Calculated properties

YNbO4 in P2/c, (010) surface plane, 16.2-Å-thick slab by r²SCAN+D3(BJ) → electron affinity 3.77 eV
WMoS2Te2 in P21/m by SCAN → density of states within about 0.4 eV of the Fermi level 0.287 states/eV per atom
wolframite-type ZnMoO4, Ge_Mo, 1/4 substitution by N12-SX → calculated widest gap near the Fermi level 2.404 eV, calculated gap between filled and empty levels 2.404 eV, net spin moment of the cell 2 μB, largest spin moment on one atom 0.753 μB [experimental value: undoped ZnMoO4 (P2/c): band gap 3.17 eV (powder, diffuse reflectance)]
Pb4SnSe5 in Immm, (100) surface plane, 6.4-Å-thick slab by GAM → calculated band gap 0.00 eV